According to PBEsol, CsRb$_{2}$WO$_{3}$F$_{3}$ (R3) has a Hill shear modulus of 13.67 GPa, a VRH Young's modulus of 36.14 GPa, a C$_{11}$ of 52.21 GPa, a C$_{12}$ of 27.32 GPa, a C$_{13}$ of 24.52 GPa and a C$_{33}$ of 47.74 GPa.
According to SevenNet-0 (machine-learned potential), PdAuSn (F$\bar{4}$3m) (remark: without LO-TO splitting) has an ω$_{max}$(Γ) of 140 cm^-1.
According to PBEsol, BiCuSeO (P4/nmm) (-1.5% (001) biaxial strain) has a lattice parameter a of 3.837 Å, a length of lattice vector c of 9.056 Å, a mass density of 9.152 g/cc, an average nearest-neighbour interatomic distance of 2.395 Å, a shortest center-to-vertex distance in the O coordination polyhedron of 2.310 Å and a largest O–ligand distance in the first coordination shell of 2.310 Å. As measured, unstrained BiCuSeO (P4/nmm) has a = 3.929, c = 8.929 Å (powder XRD). As measured, unstrained BiCuSeO (P4/nmm) has a density of 8.9 g/cm³ (298 K, theoretical density from unit cell).
At the LDA (VWN) level, Ba2SrPbTeS3 (Pm) shows a calculated bandgap energy of 2.04 eV.
At the r²SCAN+D3(BJ) level, Sn$_{3}$S$_{5}$Se (P31m) shows an average electron effective mass of 0.42 m0.
According to LDA, LiICl$_{2}$ (P6$_{3}$/mmc) (remark: doubtful) has an average electronic part of the relative permittivity of 4.047 and a static refractive index n(0) averaged over directions of 2.012.
At the PBEsol level, CsAuO (Cmcm) shows a calculated bandgap energy of 1.51 eV.
According to r²SCAN, Ca$_{6}$S$_{5}$Se (C2/m) (uniaxial [100] strain of -3%) (remark: without LO-TO splitting) has an ω$_{max}$(Γ) of 281 cm^-1.
According to optB86b-vdW, Ga3Al4Sb7 (R3m) (remark: doubtful: it includes the strain energy of another functional's geometry) has a ΔH$_{f}$ of -0.14 eV/atom.
According to mBEEF, NiPd$_{2}$Zn (Fm$\bar{3}$m) has a ΔH$_{f}$ of -0.30 eV/atom.
According to SevenNet-l3i5 (machine-learned potential), Sc$_{3}$CoAl$_{3}$Ge$_{2}$ (P$\bar{6}$2m) (+0.5% (10$\bar{1}$0) biaxial strain) has a mean atomic volume of 17.1 A^3/atom.
At the PBEsol level, Y3AgZn2 (P4/mmm) shows a resistivity ρ at 300 K of 61.0 μΩ·cm.
According to SOGGA, barium metaniobate (C2/m) has an average electron effective mass of 1.01 m0.
At the MACE-MPA-0 (machine-learned potential) level, Ba$_{2}$HfTaO$_{6}$ (P4/mmm) shows a ΔH$_{f}$ of -3.25 eV/atom.
According to LDA, Ni4AgSb (C2/m) has a mean atomic volume of 12.5 A^3/atom.
At the PBEsol level, zirconium nitride (P6$_{3}$/mmc) shows a mean atomic volume of 11.8 A^3/atom. When ZrN (Fm-3m) is measured, the volume is 11.99 Å³/atom (diffraction).